DFT results

Calculations on LiNa2BO3 (No. 11) with r2SCAN yield an average volume per atom of 13.6 Å³/atom.

Calculations on Mn2Fe2Ge (Cmcm) with r2SCAN yield an average volume per atom of 12.7 Å³/atom.

With r2SCAN, we obtain for MgNi2B2 (C2/c) an average volume per atom of 10.8 Å³/atom.

Calculations on MnNi6AlH (P4mm) with r2SCAN yield an average volume per atom of 10.1 Å³/atom.

With PBE, we obtain for Rh3Sn (Pmmn) an average volume per atom of 15.5 Å³/atom.

Calculations on BaNaSb (No. 194) with r2SCAN+rVV10 yield an average volume per atom of 34.5 Å³/atom.

Calculations on Ga2Gd (No. 141) with r2SCAN yield an average volume per atom of 21.3 Å³/atom. In the lab, Ga2Gd (P6/mmm) shows a volume of 21.30 Å³/atom (diffraction).

Calculations on AuCsTeS2 (No. 15) with r2SCAN+rVV10 yield an average volume per atom of 31.2 Å³/atom.

Calculations on CoSiSb (No. 31) with r2SCAN yield an average volume per atom of 16.6 Å³/atom.

With r2SCAN+rVV10, we obtain for CaSrCs2Cl6 (No. 225) an average volume per atom of 33.1 Å³/atom.

With r2SCAN+rVV10, we obtain for orthorhombic PbCsCl3 (No. 62) an average volume per atom of 34.6 Å³/atom. Measurements on PbCsCl3 (Pm-3m) find a volume of 35.22 Å³/atom (diffraction).

Calculations on VAsO4 (I41md) with r2SCAN+rVV10 yield an average volume per atom of 9.7 Å³/atom.

Calculations on Mg2K3F7 (No. 139) with r2SCAN yield an average volume per atom of 13.8 Å³/atom.

Calculations on Pd2BaGeP (No. 129) with r2SCAN yield an average volume per atom of 21.7 Å³/atom.

Calculations on AlGaGd (No. 62) with r2SCAN yield an average volume per atom of 20.8 Å³/atom.

Calculations on AlNaCs2F6 (No. 225) with r2SCAN yield an average volume per atom of 15.9 Å³/atom. In the lab, AlNaCs2F6 (R-3m) shows a volume of 16.42 Å³/atom (diffraction).

With r2SCAN, we obtain for TlAsF6 (R-3m) an average volume per atom of 15.6 Å³/atom.

With PBE, we obtain for SnFeF7 (No. 36) an average volume per atom of 16.2 Å³/atom.

Calculations on Cs3Zn4Sb5O18 (C2/m) with r2SCAN+rVV10 yield an average volume per atom of 15.5 Å³/atom.

Calculations on Pd2AuHg (Fm-3m) with r2SCAN yield an average volume per atom of 16.9 Å³/atom.

Calculations on PdCoO2 delafossite with r2SCAN yield an average volume per atom of 10.2 Å³/atom.

With r2SCAN+rVV10, we obtain for MnCu2Te2 (No. 164) an average volume per atom of 22.9 Å³/atom.

With r2SCAN, we obtain for HoLiO2 (No. 156) an average volume per atom of 12.9 Å³/atom.

With r2SCAN+rVV10, we obtain for CsRbF2 (R-3m) an average volume per atom of 24.0 Å³/atom.

With r2SCAN, we obtain for Li2SrMgP2 (P3m1) an average volume per atom of 19.4 Å³/atom.

Calculations on double perovskite AlNaK2H6 with r2SCANh yield an average volume per atom of 13.0 Å³/atom.

With r2SCAN, we obtain for CdK2O2 (No. 72) an average volume per atom of 19.3 Å³/atom. As measured, CdK2O2 (Pbcn) has a volume of 19.20 Å³/atom (diffraction).

With HSE06, we obtain for LiSb3O8 (No. 3) an average volume per atom of 11.1 Å³/atom. Measurements on LiSb3O8 (P21/c) find a volume of 11.20 Å³/atom (diffraction).

With PBE0, we obtain for NaClO4 (No. 216) an average volume per atom of 16.7 Å³/atom. In the lab, it shows a volume of 15.88 Å³/atom (diffraction).

With r2SCAN, we obtain for Mn2CuNaF8 (No. 2) an average volume per atom of 12.3 Å³/atom.

Calculations on BaCu2TiSe4 (Ama2) with HSEsol yield an average volume per atom of 24.7 Å³/atom.

Calculations on Mn2PCl (No. 187) with r2SCAN+rVV10 yield an average volume per atom of 18.0 Å³/atom.